Relaxed structures from a DFT study of Li on Mo's site in MoS2 (P63/mmc)

They can include metastable forms and reference structures, such as a clean host or a free molecule. Learned potentials proposed many of the starting structures, and made any amorphous part.

A periodic cell (LiMo37S76, atomic moments summing to 0.8 μB), relaxed in r2SCAN+rVV10:
114
Lattice="-11.1062 -8.2442 0 1.5866 -13.7404 0 -3.1732 -5.4962 12.4361" pbc="T T T"
S -4.781 -15.591 1.545
S -1.634 -15.601 1.548
S -0.093 -12.886 1.536
S -9.528 -12.794 1.546
S -6.345 -12.827 1.548
S -7.881 -10.102 1.55
S -4.726 -10.079 1.549
S -9.422 -7.386 1.541
S -9.525 -18.252 1.55
S -6.371 -18.342 1.564
S -7.934 -15.538 1.554
S -3.205 -12.84 1.555
S -1.556 -10.096 1.569
S -11.105 -10.014 1.574
S -6.301 -7.342 1.554
S -3.151 -7.327 1.55
S -0.004 -7.284 1.554
S -4.771 -4.59 1.552
S -1.585 -4.554 1.553
Li -9.527 -20.184 3.108
Mo -6.303 -20.185 3.109
Mo -7.964 -17.367 3.11
Mo -4.779 -17.416 3.109
Mo -3.206 -14.677 3.108
Mo -9.522 -14.617 3.109
Mo -6.342 -14.65 3.108
Mo -0.086 -14.645 3.101
Mo -11.105 -11.87 3.107
Mo -7.926 -11.918 3.107
Mo -4.769 -11.907 3.108
Mo -1.625 -11.939 3.116
Mo -6.307 -9.174 3.108
Mo -3.143 -9.159 3.11
Mo -9.427 -9.148 3.107
Mo 0.035 -9.112 3.11
Mo -4.735 -6.418 3.11
Mo -1.587 -6.385 3.11
Mo -3.187 -3.671 3.109
S -11.108 -10.012 4.637
S -7.841 -21.129 4.674
S -6.371 -18.341 4.655
S -3.184 -18.329 4.666
S -9.52 -18.249 4.671
S -4.781 -15.591 4.671
S -1.631 -15.598 4.667
S -11.109 -15.528 4.666
S -7.933 -15.536 4.664
S -0.098 -12.882 4.681
S -9.528 -12.793 4.67
S -6.347 -12.827 4.667
S -3.21 -12.842 4.663
S -7.882 -10.103 4.665
S -4.727 -10.08 4.669
S -1.557 -10.094 4.655
S -6.302 -7.343 4.664
S -3.151 -7.327 4.67
S -1.584 -4.552 4.665
S -11.106 -22.901 7.771
S -9.519 -20.152 7.768
S -6.345 -20.152 7.77
S -11.105 -17.403 7.769
S -7.932 -17.403 7.769
S -4.759 -17.405 7.771
S -1.585 -17.403 7.773
S -12.692 -14.655 7.772
S -9.518 -14.656 7.771
S -6.345 -14.656 7.772
S -3.171 -14.655 7.772
S -11.106 -11.906 7.771
S -7.932 -11.907 7.772
S -4.758 -11.908 7.772
S -1.587 -11.907 7.771
S -9.519 -9.16 7.77
S -6.346 -9.159 7.771
S -3.171 -9.16 7.772
S -4.759 -6.411 7.771
Mo -9.52 -23.816 9.327
Mo -11.106 -21.069 9.325
Mo -7.933 -21.069 9.325
Mo -12.692 -18.32 9.327
Mo -9.519 -18.32 9.325
Mo -6.346 -18.32 9.326
Mo -3.173 -18.321 9.328
Mo -11.106 -15.573 9.326
Mo -7.932 -15.573 9.327
Mo -4.758 -15.573 9.326
Mo -1.586 -15.572 9.329
Mo -12.692 -12.824 9.328
Mo -9.519 -12.824 9.326
Mo -6.345 -12.824 9.327
Mo -3.172 -12.825 9.328
Mo -7.933 -10.076 9.327
Mo -4.76 -10.076 9.327
Mo -6.346 -7.328 9.326
Mo -3.173 -7.328 9.326
S -11.106 -22.899 10.883
S -7.933 -22.899 10.882
S -12.691 -20.152 10.882
S -9.519 -20.152 10.88
S -6.346 -20.151 10.881
S -11.105 -17.404 10.881
S -7.932 -17.404 10.882
S -4.759 -17.403 10.883
S -1.585 -17.404 10.885
S -12.691 -14.656 10.883
S -9.519 -14.655 10.881
S -6.344 -14.656 10.882
S -3.172 -14.655 10.884
S -11.105 -11.907 10.884
S -7.932 -11.907 10.882
S -4.759 -11.907 10.883
S -6.346 -9.159 10.882
S -3.173 -9.157 10.882
S -4.76 -6.412 10.884

A periodic cell (LiMo17S36, charge +1), relaxed in HSE06:
54
Lattice="9.5196 0 0 4.7598 8.2442 0 0 0 12.4361" pbc="T T T"
S 1.697 0.863 1.541
S 7.954 6.436 1.546
S 4.806 0.916 1.579
S 7.919 0.875 1.558
S 3.142 3.648 1.589
S 6.37 3.653 1.596
S 9.493 3.778 1.562
S 4.783 6.418 1.573
S 11.098 6.413 1.567
Mo 3.19 1.775 3.089
Mo 6.35 1.8 3.149
Li 9.56 1.86 3.098
Mo 4.755 4.572 3.108
Mo 7.945 4.644 3.102
Mo 11.069 4.625 3.128
Mo 6.405 7.305 3.116
Mo 9.532 7.336 3.109
Mo 12.67 7.341 3.066
S 4.755 0.911 4.647
S 3.143 3.645 4.628
S 6.369 3.677 4.644
S 4.761 6.431 4.621
S 11.13 6.455 4.641
S 1.659 0.84 4.653
S 7.901 0.922 4.652
S 9.533 3.797 4.675
S 7.962 6.424 4.671
S 3.188 1.838 7.796
S 6.36 1.835 7.793
S 9.533 1.839 7.795
S 4.772 4.587 7.796
S 7.947 4.588 7.794
S 11.118 4.587 7.794
S 6.358 7.334 7.795
S 9.532 7.336 7.796
S 12.707 7.337 7.795
Mo 1.604 0.927 9.327
Mo 4.778 0.928 9.328
Mo 7.95 0.927 9.327
Mo 3.19 3.675 9.327
Mo 6.364 3.674 9.324
Mo 9.537 3.676 9.327
Mo 4.776 6.425 9.329
Mo 7.949 6.423 9.327
Mo 11.124 6.425 9.326
S 3.184 1.839 10.861
S 6.362 1.84 10.859
S 9.533 1.841 10.859
S 4.772 4.587 10.858
S 7.943 4.588 10.858
S 11.119 4.59 10.858
S 6.36 7.337 10.859
S 9.532 7.335 10.858
S 12.703 7.339 10.861

A periodic cell (LiMo17S36, net moment 1 μB), relaxed in HSE06:
54
Lattice="9.5196 0 0 4.7598 8.2442 0 0 0 12.4361" pbc="T T T"
S 1.676 0.86 1.555
S 4.774 0.918 1.584
S 7.872 0.874 1.55
S 3.177 3.668 1.587
S 6.37 3.659 1.592
S 9.516 3.74 1.567
S 7.963 6.421 1.556
S 11.103 6.413 1.571
S 4.776 6.458 1.59
Mo 3.19 1.813 3.107
Mo 6.336 1.81 3.119
Li 9.523 1.815 3.108
Mo 4.771 4.6 3.108
Mo 7.98 4.62 3.11
Mo 11.083 4.603 3.111
Mo 9.531 7.328 3.109
Mo 12.645 7.348 3.098
Mo 6.431 7.35 3.107
S 4.764 0.915 4.636
S 3.177 3.668 4.631
S 6.368 3.665 4.634
S 11.111 6.421 4.643
S 4.771 6.463 4.619
S 1.669 0.857 4.659
S 7.867 0.881 4.667
S 9.523 3.744 4.654
S 7.963 6.42 4.661
S 3.188 1.84 7.793
S 6.36 1.839 7.791
S 9.534 1.84 7.792
S 4.773 4.589 7.793
S 7.948 4.589 7.791
S 11.119 4.588 7.791
S 6.36 7.337 7.793
S 9.533 7.337 7.793
S 12.707 7.338 7.791
Mo 1.604 0.928 9.327
Mo 4.777 0.929 9.327
Mo 7.95 0.928 9.326
Mo 3.19 3.676 9.326
Mo 6.364 3.676 9.325
Mo 9.537 3.676 9.325
Mo 4.777 6.426 9.327
Mo 7.949 6.424 9.326
Mo 11.124 6.424 9.326
S 3.186 1.841 10.861
S 6.361 1.841 10.861
S 9.533 1.841 10.86
S 4.773 4.589 10.859
S 7.947 4.588 10.86
S 11.12 4.59 10.86
S 6.361 7.338 10.861
S 9.534 7.336 10.86
S 12.705 7.338 10.861

A periodic cell (LiMo17S36, charge -1, net moment 2 μB), relaxed in HSE06:
54
Lattice="9.5196 0 0 4.7598 8.2442 0 0 0 12.4361" pbc="T T T"
S 1.663 0.859 1.559
S 4.77 0.911 1.572
S 7.888 0.886 1.559
S 3.143 3.649 1.589
S 6.362 3.652 1.586
S 9.51 3.769 1.565
S 4.756 6.427 1.583
S 7.947 6.424 1.554
S 11.102 6.429 1.565
Mo 3.185 1.775 3.102
Mo 6.333 1.799 3.106
Li 9.53 1.844 3.117
Mo 4.751 4.573 3.104
Mo 7.949 4.633 3.105
Mo 11.062 4.628 3.104
Mo 6.394 7.312 3.103
Mo 9.523 7.331 3.103
Mo 12.657 7.325 3.102
S 1.663 0.857 4.647
S 4.767 0.909 4.635
S 3.143 3.647 4.618
S 6.36 3.653 4.624
S 9.512 3.772 4.647
S 4.756 6.428 4.622
S 11.103 6.43 4.642
S 7.882 0.884 4.654
S 7.947 6.425 4.653
S 3.174 1.832 7.789
S 6.348 1.832 7.789
S 9.521 1.833 7.789
S 4.76 4.581 7.79
S 7.934 4.581 7.789
S 11.106 4.581 7.788
S 6.347 7.329 7.79
S 9.52 7.33 7.79
S 12.694 7.33 7.789
Mo 1.591 0.92 9.325
Mo 4.764 0.921 9.325
Mo 7.937 0.92 9.325
Mo 3.176 3.667 9.325
Mo 6.351 3.667 9.324
Mo 9.524 3.668 9.324
Mo 4.763 6.417 9.325
Mo 7.936 6.415 9.325
Mo 11.111 6.416 9.324
S 3.173 1.832 10.861
S 6.348 1.832 10.861
S 9.52 1.833 10.86
S 4.76 4.58 10.859
S 7.934 4.58 10.859
S 11.107 4.581 10.86
S 6.347 7.33 10.861
S 9.521 7.329 10.859
S 12.693 7.33 10.861

A periodic cell (LiMo17S36, charge -2, net moment 1 μB), relaxed in HSE06 with forces of up to 0.12 eV/Å left:
54
Lattice="9.5196 0 0 4.7598 8.2442 0 0 0 12.4361" pbc="T T T"
S 1.67 0.847 1.557
S 4.769 0.919 1.577
S 7.885 0.883 1.569
S 3.148 3.659 1.586
S 6.348 3.665 1.58
S 9.512 3.737 1.576
S 7.96 6.413 1.552
S 11.091 6.424 1.554
S 4.76 6.454 1.593
Mo 3.193 1.803 3.103
Mo 6.327 1.825 3.105
Li 9.549 1.825 3.115
Mo 4.746 4.586 3.104
Mo 7.935 4.616 3.104
Mo 11.064 4.628 3.104
Mo 6.419 7.305 3.104
Mo 9.52 7.321 3.104
Mo 12.628 7.324 3.104
S 4.769 0.918 4.631
S 7.881 0.88 4.644
S 3.148 3.659 4.621
S 6.347 3.665 4.629
S 9.513 3.737 4.634
S 4.76 6.454 4.616
S 1.674 0.844 4.653
S 7.961 6.412 4.656
S 11.091 6.422 4.653
S 3.173 1.833 7.787
S 6.348 1.832 7.786
S 9.52 1.833 7.787
S 4.76 4.582 7.789
S 7.934 4.581 7.787
S 11.105 4.581 7.786
S 6.346 7.33 7.788
S 9.52 7.331 7.789
S 12.693 7.331 7.786
Mo 1.591 0.919 9.324
Mo 4.763 0.922 9.325
Mo 7.936 0.92 9.324
Mo 3.175 3.667 9.324
Mo 6.351 3.667 9.324
Mo 9.523 3.668 9.324
Mo 4.763 6.418 9.325
Mo 7.935 6.415 9.325
Mo 11.111 6.415 9.324
S 3.173 1.832 10.863
S 6.348 1.832 10.863
S 9.52 1.832 10.862
S 4.76 4.581 10.86
S 7.934 4.58 10.861
S 11.106 4.58 10.861
S 6.347 7.33 10.862
S 9.521 7.329 10.86
S 12.692 7.331 10.862

A periodic cell (LiMo17S36, charge -3), relaxed in HSE06:
54
Lattice="9.5196 0 0 4.7598 8.2442 0 0 0 12.4361" pbc="T T T"
S 1.648 0.861 1.568
S 4.754 0.916 1.563
S 7.878 0.885 1.577
S 3.159 3.658 1.58
S 6.367 3.658 1.584
S 9.509 3.754 1.572
S 4.761 6.436 1.588
S 7.955 6.424 1.554
S 11.098 6.415 1.558
Mo 3.188 1.806 3.1
Mo 6.312 1.806 3.101
Li 9.527 1.851 3.119
Mo 4.76 4.581 3.103
Mo 7.95 4.643 3.102
Mo 11.089 4.614 3.102
Mo 6.408 7.307 3.1
Mo 9.518 7.326 3.101
Mo 12.647 7.307 3.104
S 1.651 0.861 4.631
S 4.755 0.914 4.64
S 7.874 0.875 4.634
S 3.158 3.657 4.623
S 6.369 3.655 4.618
S 9.507 3.752 4.634
S 4.764 6.438 4.618
S 7.954 6.426 4.648
S 11.097 6.412 4.645
S 3.172 1.833 7.783
S 6.35 1.829 7.783
S 9.521 1.833 7.788
S 4.76 4.582 7.79
S 7.937 4.581 7.785
S 11.104 4.58 7.784
S 6.348 7.33 7.785
S 9.521 7.331 7.787
S 12.691 7.332 7.783
Mo 1.593 0.917 9.326
Mo 4.762 0.924 9.326
Mo 7.934 0.918 9.326
Mo 3.173 3.665 9.327
Mo 6.353 3.664 9.326
Mo 9.523 3.671 9.328
Mo 4.763 6.42 9.327
Mo 7.934 6.414 9.327
Mo 11.113 6.412 9.327
S 3.172 1.83 10.87
S 6.349 1.828 10.87
S 9.521 1.832 10.865
S 4.762 4.58 10.864
S 7.934 4.581 10.867
S 11.107 4.579 10.87
S 6.349 7.333 10.87
S 9.523 7.329 10.867
S 12.691 7.333 10.871

A periodic cell (LiMo17S36, charge -1), relaxed in HSE06:
54
Lattice="9.5196 0 0 4.7598 8.2442 0 0 0 12.4361" pbc="T T T"
S 1.69 0.84 1.558
S 4.775 0.929 1.6
S 7.87 0.871 1.56
S 3.182 3.684 1.581
S 6.343 3.681 1.577
S 9.519 3.701 1.585
S 7.977 6.396 1.56
S 11.097 6.406 1.565
S 4.776 6.5 1.607
Mo 3.192 1.847 3.106
Li 9.535 1.78 3.108
Mo 6.336 1.858 3.111
Mo 4.761 4.624 3.109
Mo 7.96 4.584 3.11
Mo 11.075 4.593 3.109
Mo 9.534 7.31 3.109
Mo 6.475 7.351 3.11
Mo 12.61 7.36 3.107
S 4.771 0.928 4.617
S 3.182 3.682 4.634
S 6.342 3.682 4.643
S 9.523 3.7 4.632
S 4.775 6.5 4.611
S 1.69 0.838 4.659
S 7.868 0.872 4.658
S 7.979 6.395 4.659
S 11.099 6.406 4.651
S 3.187 1.841 7.791
S 6.36 1.841 7.79
S 9.534 1.84 7.79
S 4.773 4.591 7.791
S 7.948 4.589 7.79
S 11.119 4.589 7.79
S 6.36 7.338 7.791
S 9.534 7.338 7.791
S 12.706 7.339 7.79
Mo 1.605 0.927 9.326
Mo 4.777 0.93 9.326
Mo 7.949 0.928 9.326
Mo 3.189 3.677 9.326
Mo 6.364 3.677 9.325
Mo 9.537 3.676 9.325
Mo 4.776 6.427 9.327
Mo 7.949 6.424 9.326
Mo 11.124 6.424 9.326
S 3.187 1.841 10.862
S 6.361 1.842 10.862
S 9.533 1.841 10.861
S 4.773 4.591 10.86
S 7.947 4.588 10.861
S 11.119 4.589 10.861
S 6.361 7.338 10.862
S 9.534 7.337 10.861
S 12.705 7.339 10.863

A periodic cell (LiMo17S36, charge -2, net moment 3 μB), relaxed in HSE06:
54
Lattice="9.5196 0 0 4.7598 8.2442 0 0 0 12.4361" pbc="T T T"
S 1.644 0.876 1.556
S 4.767 0.905 1.56
S 7.896 0.895 1.561
S 3.147 3.651 1.589
S 6.362 3.656 1.589
S 9.513 3.743 1.553
S 4.76 6.431 1.591
S 7.946 6.424 1.561
S 11.098 6.428 1.561
Mo 3.2 1.787 3.104
Mo 6.317 1.797 3.104
Li 9.537 1.848 3.113
Mo 4.751 4.574 3.104
Mo 7.949 4.624 3.103
Mo 11.08 4.627 3.104
Mo 6.391 7.32 3.105
Mo 9.522 7.331 3.104
Mo 12.648 7.321 3.105
S 4.767 0.904 4.648
S 3.147 3.651 4.619
S 6.363 3.657 4.619
S 4.76 6.43 4.619
S 7.948 6.421 4.647
S 11.098 6.427 4.648
S 1.647 0.873 4.656
S 7.893 0.893 4.651
S 9.514 3.742 4.655
S 3.173 1.832 7.787
S 6.348 1.831 7.787
S 9.52 1.833 7.787
S 4.76 4.581 7.789
S 7.934 4.58 7.787
S 11.106 4.58 7.787
S 6.346 7.33 7.787
S 9.52 7.33 7.79
S 12.694 7.331 7.786
Mo 1.591 0.919 9.324
Mo 4.764 0.921 9.325
Mo 7.937 0.92 9.324
Mo 3.176 3.667 9.324
Mo 6.351 3.667 9.324
Mo 9.523 3.668 9.324
Mo 4.763 6.417 9.325
Mo 7.935 6.415 9.324
Mo 11.111 6.415 9.324
S 3.172 1.832 10.862
S 6.349 1.831 10.862
S 9.521 1.833 10.862
S 4.761 4.58 10.86
S 7.934 4.58 10.861
S 11.106 4.581 10.861
S 6.347 7.33 10.862
S 9.521 7.328 10.859
S 12.693 7.331 10.862

A periodic cell (LiMo17S36, net moment 3 μB), relaxed in HSE06 with forces of up to 0.15 eV/Å left:
54
Lattice="9.5196 0 0 4.7598 8.2442 0 0 0 12.4361" pbc="T T T"
S 1.662 0.849 1.569
S 4.779 0.911 1.567
S 7.949 0.911 1.613
S 3.139 3.645 1.594
S 6.361 3.662 1.583
S 9.512 3.788 1.563
S 4.766 6.408 1.58
S 7.955 6.432 1.558
S 11.109 6.443 1.558
Mo 3.192 1.777 3.109
Mo 6.336 1.825 3.108
Li 9.611 1.908 3.109
Mo 4.752 4.566 3.108
Mo 7.947 4.637 3.109
Mo 11.063 4.64 3.108
Mo 6.391 7.296 3.107
Mo 9.537 7.341 3.108
Mo 12.681 7.3 3.108
S 1.663 0.849 4.648
S 7.949 0.909 4.604
S 3.139 3.646 4.623
S 6.361 3.661 4.634
S 4.766 6.407 4.636
S 4.781 0.91 4.651
S 9.511 3.788 4.654
S 7.955 6.432 4.658
S 11.108 6.441 4.658
S 3.186 1.838 7.792
S 6.359 1.838 7.792
S 9.533 1.84 7.792
S 4.771 4.586 7.793
S 7.944 4.587 7.792
S 11.118 4.587 7.791
S 6.358 7.334 7.793
S 9.532 7.336 7.793
S 12.706 7.337 7.792
Mo 1.602 0.926 9.327
Mo 4.776 0.927 9.327
Mo 7.95 0.927 9.326
Mo 3.188 3.674 9.326
Mo 6.362 3.674 9.326
Mo 9.535 3.675 9.326
Mo 4.775 6.422 9.327
Mo 7.948 6.422 9.326
Mo 11.122 6.422 9.326
S 3.185 1.839 10.862
S 6.36 1.838 10.861
S 9.533 1.84 10.861
S 4.771 4.586 10.861
S 7.945 4.587 10.86
S 11.118 4.588 10.86
S 6.358 7.334 10.86
S 9.532 7.335 10.86
S 12.705 7.336 10.861

A periodic cell (LiMo17S36, charge +1), relaxed in DD-RSH-CAM:
54
Lattice="9.5196 0 0 4.7598 8.2442 0 0 0 12.4361" pbc="T T T"
S 1.697 0.861 1.54
S 7.954 6.435 1.548
S 4.806 0.918 1.582
S 7.921 0.877 1.556
S 3.142 3.649 1.587
S 6.368 3.654 1.594
S 9.493 3.779 1.561
S 4.783 6.415 1.571
S 11.101 6.413 1.57
Mo 3.187 1.778 3.089
Mo 6.353 1.805 3.149
Li 9.561 1.861 3.098
Mo 4.754 4.571 3.108
Mo 7.942 4.642 3.102
Mo 11.069 4.621 3.128
Mo 6.4 7.303 3.116
Mo 9.532 7.336 3.109
Mo 12.675 7.341 3.066
S 4.755 0.913 4.645
S 3.144 3.645 4.629
S 6.367 3.679 4.646
S 4.761 6.428 4.623
S 11.132 6.455 4.639
S 1.659 0.84 4.655
S 7.905 0.923 4.654
S 9.531 3.797 4.676
S 7.96 6.424 4.67
S 3.188 1.838 7.797
S 6.36 1.835 7.794
S 9.533 1.839 7.796
S 4.772 4.587 7.797
S 7.947 4.587 7.795
S 11.118 4.587 7.794
S 6.358 7.333 7.796
S 9.532 7.336 7.797
S 12.707 7.337 7.796
Mo 1.604 0.927 9.327
Mo 4.779 0.928 9.328
Mo 7.95 0.928 9.327
Mo 3.19 3.675 9.327
Mo 6.365 3.674 9.324
Mo 9.537 3.677 9.327
Mo 4.776 6.426 9.33
Mo 7.949 6.423 9.327
Mo 11.125 6.425 9.326
S 3.184 1.839 10.86
S 6.362 1.84 10.858
S 9.532 1.841 10.858
S 4.772 4.587 10.857
S 7.943 4.588 10.858
S 11.119 4.59 10.857
S 6.359 7.337 10.859
S 9.532 7.335 10.857
S 12.703 7.339 10.86

A periodic cell (LiMo17S36, net moment 1 μB), relaxed in DD-RSH-CAM:
54
Lattice="9.5196 0 0 4.7598 8.2442 0 0 0 12.4361" pbc="T T T"
S 7.873 0.875 1.548
S 1.675 0.86 1.553
S 4.775 0.92 1.586
S 3.178 3.669 1.586
S 6.368 3.66 1.591
S 9.516 3.74 1.565
S 7.962 6.421 1.558
S 11.105 6.413 1.573
S 4.776 6.456 1.588
Mo 3.187 1.814 3.107
Mo 6.339 1.812 3.119
Li 9.523 1.815 3.108
Mo 4.77 4.599 3.108
Mo 7.978 4.618 3.11
Mo 11.083 4.6 3.112
Mo 6.426 7.35 3.107
Mo 9.532 7.328 3.109
Mo 12.651 7.348 3.097
S 4.764 0.917 4.635
S 3.178 3.669 4.631
S 6.367 3.666 4.635
S 11.114 6.422 4.64
S 4.771 6.46 4.62
S 1.668 0.857 4.66
S 7.869 0.883 4.669
S 9.523 3.744 4.655
S 7.962 6.421 4.659
S 3.188 1.839 7.793
S 6.36 1.839 7.792
S 9.534 1.84 7.792
S 4.773 4.589 7.794
S 7.948 4.588 7.792
S 11.119 4.588 7.791
S 6.36 7.337 7.793
S 9.533 7.337 7.794
S 12.707 7.338 7.792
Mo 1.605 0.928 9.327
Mo 4.777 0.929 9.327
Mo 7.95 0.928 9.326
Mo 3.19 3.676 9.326
Mo 6.365 3.676 9.325
Mo 9.537 3.676 9.325
Mo 4.777 6.426 9.327
Mo 7.949 6.424 9.326
Mo 11.125 6.424 9.325
S 3.186 1.84 10.861
S 6.361 1.841 10.86
S 9.533 1.841 10.86
S 4.773 4.589 10.859
S 7.947 4.588 10.859
S 11.119 4.59 10.859
S 6.361 7.338 10.861
S 9.533 7.336 10.859
S 12.705 7.338 10.861

A periodic cell (LiMo17S36, charge -1, net moment 2 μB), relaxed in DD-RSH-CAM:
54
Lattice="9.5196 0 0 4.7598 8.2442 0 0 0 12.4361" pbc="T T T"
S 1.662 0.86 1.558
S 4.77 0.912 1.575
S 7.889 0.887 1.558
S 3.144 3.65 1.588
S 6.361 3.653 1.586
S 9.51 3.768 1.564
S 4.756 6.427 1.583
S 7.946 6.424 1.555
S 11.103 6.429 1.567
Mo 3.182 1.778 3.102
Mo 6.335 1.802 3.106
Li 9.53 1.844 3.117
Mo 4.751 4.573 3.104
Mo 7.949 4.63 3.105
Mo 11.063 4.623 3.104
Mo 6.392 7.313 3.103
Mo 9.523 7.331 3.103
Mo 12.659 7.326 3.102
S 1.662 0.857 4.649
S 4.767 0.911 4.633
S 3.144 3.648 4.619
S 6.36 3.654 4.625
S 9.512 3.771 4.649
S 4.756 6.427 4.623
S 11.104 6.429 4.639
S 7.883 0.885 4.655
S 7.946 6.424 4.652
S 3.174 1.832 7.789
S 6.348 1.831 7.789
S 9.521 1.833 7.789
S 4.76 4.581 7.791
S 7.934 4.58 7.789
S 11.106 4.581 7.788
S 6.346 7.329 7.79
S 9.52 7.329 7.791
S 12.693 7.33 7.789
Mo 1.591 0.92 9.325
Mo 4.764 0.921 9.325
Mo 7.937 0.92 9.325
Mo 3.176 3.667 9.325
Mo 6.351 3.667 9.324
Mo 9.524 3.669 9.324
Mo 4.763 6.417 9.325
Mo 7.936 6.415 9.325
Mo 11.112 6.416 9.324
S 3.173 1.832 10.861
S 6.348 1.832 10.861
S 9.52 1.833 10.86
S 4.76 4.58 10.858
S 7.934 4.58 10.859
S 11.106 4.581 10.859
S 6.347 7.33 10.86
S 9.521 7.329 10.858
S 12.693 7.33 10.861

A periodic cell (LiMo17S36, charge -2, net moment 1 μB), relaxed in DD-RSH-CAM with forces of up to 0.10 eV/Å left:
54
Lattice="9.5196 0 0 4.7598 8.2442 0 0 0 12.4361" pbc="T T T"
S 1.669 0.847 1.556
S 4.769 0.92 1.579
S 7.886 0.884 1.568
S 3.149 3.66 1.586
S 6.347 3.665 1.58
S 9.511 3.736 1.575
S 7.96 6.412 1.553
S 11.091 6.423 1.556
S 4.76 6.455 1.593
Mo 3.19 1.804 3.103
Mo 6.329 1.827 3.105
Li 9.549 1.824 3.115
Mo 4.746 4.587 3.104
Mo 7.936 4.614 3.104
Mo 11.063 4.625 3.104
Mo 6.419 7.306 3.104
Mo 9.52 7.32 3.104
Mo 12.629 7.325 3.104
S 4.769 0.919 4.628
S 7.882 0.88 4.646
S 3.149 3.659 4.621
S 6.346 3.665 4.629
S 9.512 3.735 4.635
S 4.76 6.454 4.616
S 1.673 0.844 4.654
S 7.961 6.412 4.655
S 11.092 6.422 4.652
S 3.173 1.833 7.787
S 6.348 1.832 7.786
S 9.52 1.833 7.787
S 4.76 4.582 7.789
S 7.934 4.58 7.787
S 11.105 4.58 7.786
S 6.346 7.33 7.788
S 9.52 7.33 7.789
S 12.692 7.332 7.786
Mo 1.591 0.919 9.324
Mo 4.763 0.922 9.324
Mo 7.936 0.92 9.324
Mo 3.175 3.667 9.324
Mo 6.351 3.667 9.324
Mo 9.523 3.669 9.324
Mo 4.763 6.419 9.325
Mo 7.935 6.415 9.325
Mo 11.111 6.416 9.324
S 3.172 1.832 10.863
S 6.348 1.831 10.863
S 9.52 1.832 10.861
S 4.76 4.581 10.859
S 7.934 4.58 10.861
S 11.106 4.58 10.861
S 6.347 7.33 10.862
S 9.521 7.329 10.86
S 12.692 7.331 10.862

A periodic cell (LiMo17S36, charge -1), relaxed in DD-RSH-CAM with forces of up to 0.14 eV/Å left:
54
Lattice="9.5196 0 0 4.7598 8.2442 0 0 0 12.4361" pbc="T T T"
S 1.687 0.841 1.552
S 4.777 0.929 1.605
S 7.875 0.875 1.554
S 3.184 3.684 1.582
S 6.342 3.684 1.58
S 9.515 3.696 1.58
S 7.975 6.396 1.564
S 11.099 6.405 1.569
S 4.777 6.5 1.609
Mo 3.183 1.849 3.105
Li 9.535 1.779 3.108
Mo 6.344 1.861 3.113
Mo 4.761 4.626 3.109
Mo 7.961 4.58 3.111
Mo 11.078 4.585 3.109
Mo 9.535 7.308 3.109
Mo 6.47 7.355 3.111
Mo 12.615 7.364 3.106
S 4.771 0.928 4.613
S 3.183 3.682 4.633
S 6.34 3.685 4.643
S 9.52 3.694 4.638
S 11.102 6.406 4.648
S 4.775 6.5 4.61
S 1.685 0.839 4.665
S 7.873 0.876 4.664
S 7.977 6.394 4.655
S 3.187 1.84 7.79
S 6.361 1.839 7.788
S 9.534 1.84 7.79
S 4.773 4.591 7.792
S 7.948 4.588 7.789
S 11.118 4.589 7.789
S 6.36 7.338 7.791
S 9.533 7.337 7.791
S 12.705 7.34 7.788
Mo 1.605 0.928 9.327
Mo 4.777 0.93 9.326
Mo 7.95 0.929 9.326
Mo 3.189 3.676 9.326
Mo 6.364 3.676 9.325
Mo 9.537 3.677 9.325
Mo 4.776 6.428 9.327
Mo 7.948 6.423 9.326
Mo 11.124 6.424 9.326
S 3.186 1.841 10.864
S 6.361 1.841 10.863
S 9.533 1.841 10.861
S 4.773 4.591 10.859
S 7.947 4.588 10.861
S 11.119 4.589 10.862
S 6.361 7.339 10.863
S 9.533 7.337 10.86
S 12.703 7.341 10.864

A periodic cell (LiMo17S36, charge -2, net moment 3 μB), relaxed in DD-RSH-CAM with forces of up to 0.14 eV/Å left:
54
Lattice="9.5196 0 0 4.7598 8.2442 0 0 0 12.4361" pbc="T T T"
S 9.511 3.738 1.55
S 1.643 0.875 1.551
S 4.767 0.91 1.562
S 7.895 0.894 1.555
S 3.151 3.654 1.587
S 6.36 3.66 1.586
S 4.762 6.43 1.587
S 7.944 6.422 1.563
S 11.1 6.426 1.563
Mo 3.195 1.793 3.104
Mo 6.32 1.805 3.104
Li 9.536 1.845 3.114
Mo 4.752 4.577 3.104
Mo 7.948 4.618 3.103
Mo 11.081 4.617 3.104
Mo 6.385 7.321 3.105
Mo 9.522 7.332 3.104
Mo 12.656 7.321 3.104
S 4.766 0.909 4.646
S 3.151 3.654 4.62
S 6.36 3.661 4.62
S 4.761 6.429 4.622
S 7.946 6.419 4.645
S 11.1 6.425 4.645
S 1.646 0.871 4.66
S 7.891 0.892 4.657
S 9.512 3.738 4.659
S 3.174 1.831 7.786
S 6.348 1.83 7.785
S 9.521 1.833 7.787
S 4.76 4.582 7.788
S 7.935 4.58 7.786
S 11.105 4.58 7.785
S 6.346 7.33 7.787
S 9.519 7.33 7.789
S 12.694 7.333 7.784
Mo 1.591 0.919 9.324
Mo 4.764 0.921 9.325
Mo 7.937 0.92 9.324
Mo 3.176 3.667 9.324
Mo 6.351 3.666 9.324
Mo 9.523 3.669 9.325
Mo 4.763 6.418 9.325
Mo 7.934 6.415 9.325
Mo 11.112 6.416 9.324
S 3.172 1.831 10.864
S 6.35 1.831 10.865
S 9.521 1.833 10.862
S 4.761 4.58 10.861
S 7.934 4.579 10.862
S 11.106 4.581 10.862
S 6.347 7.331 10.863
S 9.521 7.327 10.86
S 12.692 7.332 10.864
